Computed values

crystal, symmetry, case, experiment, functional, result
B2 NiAl, -, -, volume = 11.96 Å³/atom (diffraction), EAM (force field), volume 13.3 Å³ per atom
Nb₂GeS(010) surface, #44, film thickness 6.9 Å, -, PET-OMat-S (machine-learned potential), surface energy 1.93 J/m²